First-principles data

According to r2SCAN meta-GGA, Li3AlGa2O6 (space group C2/m) has a hole mass (harmonic mean over directions) of 1.659 m_e, a shear modulus (Hill average) of 94.42 GPa, a Young's modulus (Hill average) of 232.9 GPa, a Poisson's ratio (Hill average) of 0.234 and a longitudinal speed of sound in a polycrystal of 7.690 km/s.

According to PET-MAD-S 1.6 (machine-learned potential), KSbTe2 (space group R3m) has a shear modulus (Hill average) of 13.33 GPa, a Young's modulus (Hill average) of 34.08 GPa, an elastic constant C11 of 41.91 GPa, an elastic constant C12 of 17.42 GPa, an elastic constant C13 of 16.52 GPa and an elastic constant C33 of 45.61 GPa.

According to r2SCAN+SOC, CdCo2P2 (space group I4/mmm) (+1.5% biaxial strain in the (100) plane) has a density of states within about 0.2 eV of the Fermi level of 0.609 states/eV per atom, an energy relative to the unstrained cell of 4.563 meV/atom and a mean in-plane stress, positive in tension of 3.678 GPa.

At the DFT-LDA level, Al2C (space group P6_3/mmc) shows a density of states within about 0.2 eV of the Fermi level of 0.049 states/eV per atom.

At the PET-MAD-S 1.6 (machine-learned potential) level, ScZn2Sb (space group I4/mmm) shows a volume of 19.4 Å³ per atom.

According to evGW@r2SCAN, InAl2P2As (space group I-4m2) has a calculated smallest direct gap of 2.598 eV.

At the DFT (PBEsol) level, TaNi (space group P4/nmm) shows a lowest optical phonon at the zone centre (negative if imaginary) of 140.8 cm⁻¹.

According to TASK, Zn5S2Te3 (space group I-4m2) has a hole mass (harmonic mean over directions) of 0.356 m_e.

According to DFT (PBEsol), Cs2PbCl2At2 (space group I4/mmm) (at 1.5 GPa) has a lowest optical phonon at the zone centre (negative if imaginary) of 20.31 cm⁻¹, a mean electronic relative permittivity of 4.474 and a long-wavelength refractive index (mean over directions) of 2.115.

In experiments on unstrained GaAs (F-43m), the band gap is 1.42 eV (300 K, bulk). According to GW (G0W0@HSE06), GaAs (space group P4_2/mnm) (+1.2% biaxial strain in the (001) plane) has a calculated smallest direct gap of 1.593 eV.

At the r2SCAN+SOC level, Ta4Au (space group I4/m) shows a calculated band gap of 0.00 eV.

At the r2SCAN meta-GGA level, Tl3TeBr (space group C2/m) (+3% biaxial strain in the (100) plane, other dimensions held) shows an energy relative to the unstrained cell of 7.523 meV/atom and a mean in-plane stress, positive in tension of 0.996 GPa.

According to r2SCAN meta-GGA, Al4N2PAs (space group Pmm2) has a volume of 15.2 Å³ per atom.

According to r2SCAN+rVV10, MgGeSe2 (space group P63mc) (on the lattice of MgGeS2) has a mean distance to the nearest neighbour of 2.502 Å and a mean distance from the Se site to its first shell of neighbours of 2.525 Å.

Measurements on unstrained CuSO4 (Pnma) find a highest zone-centre phonon of 1195 cm⁻¹ (powder, Raman). According to HSE06 hybrid DFT, CuSO4 (space group I-4) (on the lattice of AgSO4) (remark: doubtful: the cells may be in different spin or electronic states, so their differences needn't come from the stated change; without LO-TO splitting) has a highest zone-center phonon frequency of 1100 cm⁻¹.

According to PET-OMat-S (machine-learned potential), WRu2Zn (space group Fm-3m) (at 7.5 GPa) (remark: without LO-TO splitting) has a highest zone-center phonon frequency of 248 cm⁻¹.

According to SG4, Ge2N2S (space group I4/mmm) (remark: without LO-TO splitting) has a highest zone-center phonon frequency of 678 cm⁻¹.

At the r2SCAN meta-GGA level, Y2ScRh3Ni3In3 (space group Imm2) shows a lattice constant a of 4.613 Å, a lattice constant b of 13.87 Å, a lattice constant c of 6.379 Å, a density of 8.558 g/cm³, a mean distance to the nearest neighbour of 2.738 Å and a shortest distance from Rh to its first shell of neighbours of 2.688 Å.

According to DFT (PBEsol), Nb4B2SnSb (space group P-6m2) has a volume of 16.1 Å³ per atom.

Experimentally, SrPt5 (P6/mmm) has a volume of 18.35 Å³/atom (diffraction). According to WC, CaCu5-type SrPt5 has a volume of 18.5 Å³ per atom.

At the HSE06 hybrid DFT level, ordered InP0.8Sb0.2 (space group Cm) shows a calculated smallest direct gap of 0.737 eV.

At the r2SCAN meta-GGA level, ZrTiPd (space group P4/nmm) (-1.6% biaxial strain in the (001) plane) shows a density of states within about 0.2 eV of the Fermi level of 0.898 states/eV per atom, an energy relative to the unstrained cell of 2.960 meV/atom and a mean in-plane stress, positive in tension of -0.882 GPa.

At the DFT (PBEsol) level, Y2Ga2AlN5 (space group R3m) shows a hole mass (harmonic mean over directions) of 1.825 m_e.

At the DFT-LDA level, Mg3HgZn2Te6 (space group P3m1) shows a hole mass (harmonic mean over directions) of 0.221 m_e.

According to rVV10, AlSnTe3 (space group P-31m) has a lowest optical phonon at the zone centre (negative if imaginary) of 21.00 cm⁻¹.

According to r2SCAN meta-GGA, MgBeZn2Se4 (space group R3m) has a volume of 22.2 Å³ per atom.

According to r2SCAN meta-GGA, Na2Bi2O2SSe (space group P4mm) (+1.5% uniaxial strain along [001]) has a volume of 19.3 Å³ per atom.

According to N12-SX, MgScCu2Ag2 (space group Imm2) has a calculated band gap of 0.00 eV.

At the MACE-MPA-0+D3(BJ) (machine-learned potential) level, In5As3SO2 (space group Pmm2) shows a volume of 26.1 Å³ per atom.

According to DFT-LDA, TiIrAg2 (space group P4/mmm) has a volume of 15.1 Å³ per atom.

According to r2SCAN meta-GGA, ZrAuAl2 (space group P4/mmm) (on the lattice of ZrAuGa2) has a resistivity at 300 K of 16.0 μΩ cm.

According to HISS, Ti (space group P6/mmm) has a density of states within about 0.4 eV of the Fermi level of 0.535 states/eV per atom.